Simulation summary

We ran band alignment in G0W0 (on r2SCAN's bands) on the (10-14) surface of CaHfN2 in R-3m (atoms: as cut) and found that its ionisation energy by G0W0 is 4.57 eV and its electron affinity by G0W0 is 2.98 eV.
When Nb3C2 in Fddd is calculated with r²SCAN, the formation energy is -0.63 eV per atom.
We ran r²SCAN on a (011) slab of TeO$_2$ in P2$_1$2$_1$2$_1$, no. 19 (against: SiC) and found that its semilocal ionisation energy is 6.37 eV and its semilocal electron affinity is 2.85 eV.
We ran r²SCAN on Lu2Hf2O7 in C2/m and found that its density is 7.92 g/cm³, its energy above competing phases is 129 meV/atom and its cohesive energy is 7.47 eV/atom. In experiments on Lu2Hf2O7 (disordered fluorite, Fm-3m), the density is 9.4 g/cm³ (approximate value).
We ran r²SCAN on CsCdAuS$_2$ in Cmme, no. 67 and found that its volume is 28.8 Å³ per atom. Experimentally, it has a volume of 27.93 Å³/atom (diffraction).
When a (110) slab of ordered ZnTe$_{0.25}$Se$_{0.75}$ in I-42m, no. 121 (against: ZnSe) is calculated with band alignment (HSE06, as a correction to r2SCAN+rVV10), the barrier for electrons from ZnSe by HSE06 is 0.01 eV, the barrier for holes from ZnSe by HSE06 is -0.19 eV and the limiting barrier from ZnSe by HSE06 is -0.19 eV.
We ran GGA-PBEsol on a (011) slab of LaAu$_2$ in Imma, no. 74 and found that its work function is 3.23 eV.
When a (10-14) slab of SrCeN$_2$ in R-3m, no. 166 is calculated with r²SCAN, the surface energy is 0.69 J/m².